First-principles data

Ag2CdGeTe3Se in Cm was studied in HSE06 hybrid DFT, where its valence band complexity factor Nv*K* from HSE06 equals 1.0, its hole mass mh along the lowest-mass direction with the HSE06 hybrid functional equals 0.17 m_0, its largest principal hole effective mass (HSE06) equals 1.25 m_0, its minimum vertical separation between the two highest valence bands near the VBM (HSE06) equals 0.07 eV, its assured HSE06 complexity factor for holes equals 1.0 and its assured DOS mass md* for holes from HSE06 equals 0.35 m_0.

Mg3AlSbO7 in I4mm was studied in HSE06 with spin-orbit coupling, where its direct–fundamental bandgap difference ΔEg in HSE06 with SOC equals 0.45 eV.

Within r2SCAN meta-GGA, intermetallic TiTa₄ in R3̄m is found to have a calculated energy gap of 0.00 eV.

PrNdTe (praseodymium neodymium telluride) in I4/mmm was studied in r²SCAN, with independent particles, where its imaginary part of the film's refractive index at 365 nm equals 1.53 and its film refractive index at 365 nm equals 2.20.

intermetallic MoNi₈ in I4/mmm was studied in r2SCAN meta-GGA, where its theoretical density equals 9.55 g/cm3, its E_compound − E_competing phases equals 28 meV atom⁻¹, its energy of cohesion equals 4.76 eV/atom and its total DOS at the Fermi energy equals 1.06 per eV per atom.

Within r2SCAN meta-GGA, CdZn3Se4 in I-42m (temperature: 300) is found to have a max. principal κL (300 K, BTE, r2SCAN) of 8.36 W/m-K, an isotopically pure average lattice thermal conductivity at room temperature (r2SCAN, BTE) of 8.44 W/m-K, a four-phonon contribution to the total scattering rate of heat-carrying phonons at room temperature (BTE, r2SCAN) of 14.9 %, a thermal-conductivity-weighted median phonon mean free path at room temperature from r2SCAN BTE calculations of 141.9 nm, an aa component of the lattice thermal conductivity tensor at room temperature (BTE with r2SCAN force constants) of 8.36 W/m-K and a lattice contribution to the thermal conductivity along b at room temperature (Boltzmann transport, r2SCAN meta-GGA) of 8.36 W/m-K.

intermetallic Y₄AgIn₃ in Im3̄m was studied in r2SCAN meta-GGA, where its formation energy equals -0.55 eV/atom.

Within Boltzmann equation in r²SCAN, Ca₂HoTaO₆ (calcium holmium tantalum oxide) in P2₁/c is found to have a Wigner coherence term as a fraction of the total lattice thermal conductivity at room temperature (r2SCAN, Boltzmann transport) of 17.64 %, a lattice thermal conductivity anisotropy ratio κ_max/κ_min at room temperature (BTE, r2SCAN) of 1.14, a r2SCAN phonon thermal conductivity κph in the direction of poorest heat conduction at room temperature of 2.97 W/m-K, a mean relative spectral width of the phonon modes at room temperature from Boltzmann transport theory at the r²SCAN level of 3.15 % and a directionally averaged lattice thermal conductivity κL at room temperature from the r2SCAN phonon BTE of 3.12 W/m-K.

Within r2SCAN meta-GGA, the (011) surface plane of Ba₃IrO₅ (barium iridium oxide) in Immm is found to have a vacuum work function of 1.58 eV.

half-Heusler LaPdBi was studied in r2SCAN meta-GGA, where its strongest IR peak position equals 126 cm-1, its IR intensity of the strongest mode equals 197 km/mol per formula unit, its volume-normalised total infrared band strength equals 2.39 km/mol per Å³, its relative contribution of the strongest band to the total infrared intensity equals 99 % and its highest Γ-point phonon frequency without LO–TO splitting equals 126 cm-1.

Within r2SCAN meta-GGA, the (010) surface plane of La₃Ge₂Cl in C2/m is found to have an E_surf of 0.80 J/m2.

Within r²SCAN+rVV10, YZrN₂ (yttrium zirconium nitride) in R3̄m is found to have an incompressibility of 220 GPa.

In experiments on Ti2SnC (P63/mmc), the bulk modulus is 152 GPa (211 MAX phase, hexagonal, powder, 300 K, high-pressure synchrotron XRD in DAC). Within r²SCAN, Reuss's bound at 300 K, Ti2SnC MAX phase in P63/mmc is found to have a BR (300 K, r2SCAN) of 138.6 GPa.

Within r²SCAN, of the electrons alone, at long wavelengths, Mg2Cd3Se5 in Cmc21 is found to have an optical anisotropy Δn of 0.022 and a n of 2.306.

TmN in Fm-3m was studied in r2SCAN meta-GGA, where its shear modulus of elasticity equals 149 GPa and its elastic modulus equals 354 GPa.

The (112) surface plane of gamma''-NbNi₃ (no spin) was studied in r2SCAN meta-GGA, where its vacuum work function equals 4.80 eV.

Measurements on CdFe2O4 (Fd-3m) find a refractive index of 2.39 (at 589 nm). Within PBEsol+DMFT at 600 K with no U on the anions, paramagnetic, at long wavelengths, spinel CdFe₂O₄ in Fd3̄m is found to have a n(ω→0) from DMFT of 2.054.

ScMgIn in P63/mmc was studied in anisotropic Eliashberg theory in r²SCAN, where its superconducting transition temperature from anisotropic Eliashberg theory in r2SCAN, including any correction for spin-orbit coupling equals 0.0 K.

Within r²SCAN+rVV10, the (10-1) surface of ZnSnSbAs in Cc is found to have an E_surf of 0.66 J/m2.

Within r2SCAN meta-GGA, MgAl₁₀O₁₆ (magnesium aluminum oxide) in R3m is found to have a max. principal κL (300 K, BTE, r2SCAN) of 26.06 W/m-K.

Within r2SCAN meta-GGA, the (211) surface plane of PbSe₂ (lead selenide) in Fd3̄m is found to have an E_surf of 0.06 J/m2.

Mg(OH)F in Pnma was studied in AMSET without the carriers' screening of phonons (r²SCAN's bands fitted to HSE06's, with spin-orbit coupling), where its ratio of POP to total scattering rate for holes in the pristine crystal at T = 900 K equals 97 %, its AMSET peak σS² along the most favorable axis divided by σS² along the least favorable axis at equal p-type doping and 900 K equals 194.9, its p-type PF_max (AMSET, best axis, 900 K) equals 4.9 μW/(cm K²), its p-type conductivity at p = 10¹⁹ cm⁻³ and 900 K (AMSET) equals 1 S/cm and its μp from AMSET at 900 K and 10¹⁹ holes/cm³ equals 0.0 cm² V⁻¹ s⁻¹.

HfZr2Co9 in R-3m was studied in r2SCAN meta-GGA, where its theoretical density equals 9.30 g/cm3, its E_compound − E_competing phases equals 65 meV atom⁻¹, its energy of cohesion equals 5.19 eV/atom and its total DOS at the Fermi energy equals 1.04 per eV per atom.

Experiment gives Ta3N5 (orthorhombic, Cmcm) an ionisation energy of 6.2 eV (nanostructure, UPS). Within r2SCAN meta-GGA, the (110) surface plane of Ta₃N₅ (tantalum nitride) in Cmcm is found to have an ionization energy of 5.71 eV.